DFT results

* C8H8I4 in P21/c, on the lattice of C8H8Br4: PBEsol+D3 hole mass (harmonic mean over directions) 1.086 m_e
* Ga2Zn4La in Cmmm, orthorhombic: PET-OMat-S (machine-learned potential) bulk modulus 69 GPa
* MnGe4 in Fmmm, orthorhombic: MACE-MPA-0 (machine-learned potential) elastic Debye temperature 292.6 K
* FeKSe2 in C2/c, monoclinic, (001) biaxial strain, ε = -0.75%: TASK largest spin moment on one atom 3.567 μB; vs experiment: unstrained FeKSe2 (C2/c): ordered moment = 3 μB (powder, for Fe, neutron diffraction)
* Hg5ZnSTe5 in P3m1: PBE0 volume 32.6 Å³/atom
* ZrY3As4 in Cmmm, orthorhombic: optB86b-vdW density of states within about 0.2 eV of the Fermi level 0.252 states/eV per atom
* SnIn2ZnN4 in Pm, monoclinic: DFT (r2SCAN) density 6.660 g/cm³, mean distance to the nearest neighbour 2.072 Å, lattice constant a 5.616 Å, lattice constant b 3.467 Å, lattice constant c 6.016 Å, β of the conventional cell 90.07 °
* Al8N4P2SbAs in Cm, monoclinic: PET-OMat-S (machine-learned potential) lowest optical phonon at the zone centre (negative if imaginary) -74.45 cm⁻¹